| formula | space group | system | method | remark | result | measured |
|---|---|---|---|---|---|---|
| SrCdSe2 | Pnma | no spin | r2SCAN+rVV10 | - | ρ_calc 5.45 g/cm³; cohesion energy 3.67 eV/atom | - |
| Ga₆Pt₇Sc₄ | Im-3m | - | r²SCAN | - | ρ_calc 11.68 g/cm³; ΔE vs. competing phases -43 meV atom⁻¹; cohesion energy 5.38 eV/atom; density of states at the Fermi energy 0.28 per eV per atom | - |
| As₂NbP₃Ta₄ | P6₃/mmc | - | r²SCAN | - | incompressibility 196 GPa | - |
| Ca₂O₆SrW | R3 | - | r²SCAN | - | enthalpy of formation -3.03 eV/atom | - |
| F₂H₂Na₂O₁₀S₃ | P2₁2₁2 | - | r2SCAN+rVV10 | - | ρ_calc 2.24 g/cm³; ΔE vs. competing phases 24 meV atom⁻¹; cohesion energy 4.10 eV/atom | - |
| Na5Fe4O9 | P-3m1 | - | r2SCAN+U | the magnetic order is undecided | total magnetic moment per atom 0.05 μ_B/atom | - |
| CoLiO₄V | Imma | - | r2SCAN+U+rVV10 | - | volume per atom 9.9 Å^3/atom | - |
| γ-CuI | F-43m | - | PBEsol's bands and phonons, by Fröhlich's formula | - | Fröhlich α (greater of the electron and hole values) 0.5 | - |
| In₂La₅Rh₃ | I2₁3 | - | r²SCAN | - | calculated band gap 0.00 eV | - |
| HNaS | P2₁3 | - | r²SCAN | - | volume per atom 21.8 Å^3/atom | - |
| CaCuN | P4/mmm | - | r2SCAN+rVV10 | - | incompressibility 104 GPa | - |
| PI4Br | P-43m | - | rev-vdW-DF2 | - | total magnetic moment per atom 0.00 μ_B/atom | - |
| CrH₂MnO₄ | P2₁/c | - | r2SCAN+U | - | enthalpy of formation -1.78 eV/atom | - |
| AsF₅ | Pmmn | - | r2SCAN+D4 | - | volume per atom 14.2 Å^3/atom | AsF5 (P63/mmc): volume 15.42 Å³/atom (diffraction) |
| CLiMn | F-43m | - | r²SCAN | - | total magnetic moment per atom 0.00 μ_B/atom | - |
| TaRu | P4/mmm | - | PBE | - | volume per atom 16.0 Å^3/atom | volume 15.37 Å³/atom (diffraction) |
| Au₉Na₁₁ | R-3m | - | r²SCAN | - | volume per atom 21.5 Å^3/atom | - |
| H₂Tc | Fm-3m | - | r²SCAN | - | volume per atom 6.7 Å^3/atom | - |
| KLaAlF7 | P212121 | - | r2SCANh | - | total magnetic moment per atom 0.00 μ_B/atom | - |
| LiMg₃MoO₅ | P2 | - | r2SCAN+U | - | calculated band gap 3.25 eV | - |
| GeHgTe₄Tl₂ | I-42m | - | r²SCAN | - | volume per atom 32.9 Å^3/atom | volume 30.85 Å³/atom (175 K, diffraction) |
| MnTi2Br6 | P-31m | double counting: following, kelvin: 600 | PBEsol+DMFT at 600 K | - | magnetic-ion share of the DOS at whichever edge of that gap has the smaller share 90 % | - |
| Ba₂CaMg₃P₄ | P-4m2 | - | HSEsol | - | volume per atom 24.7 Å^3/atom | - |
| O₄TiV | Cm | - | r2SCAN+rVV10 | - | volume per atom 11.1 Å^3/atom | - |
| BrH₂O₂Sc | Pnma | - | r2SCAN+rVV10 | - | calculated min. direct gap 2.93 eV | - |
| CuLiO₄Pb | Imma | - | HSE06 | - | calculated min. direct gap 2.08 eV | - |
| CrVO4-type AlO₄P | - | - | HSE06 | - | calculated band gap 7.30 eV | AlO4P (phase not stated): optical gap 8.1 eV |
| AlCoF₆Li | R3 | - | r2SCAN+U | - | ρ_calc 3.57 g/cm³ | - |
| AuPbY | F-43m | - | r²SCAN | - | total magnetic moment per atom 0.00 μ_B/atom | - |
| Cl₅LiRb₄ | P4/m | - | HSE06 | - | calculated band gap 6.23 eV | - |
| Ni2Pd4As3 | Amm2 | - | r²SCAN | - | volume per atom 14.4 Å^3/atom | - |
| Ni₂OsSiW₂ | Cmcm | - | r²SCAN | - | total magnetic moment per atom 0.00 μ_B/atom | - |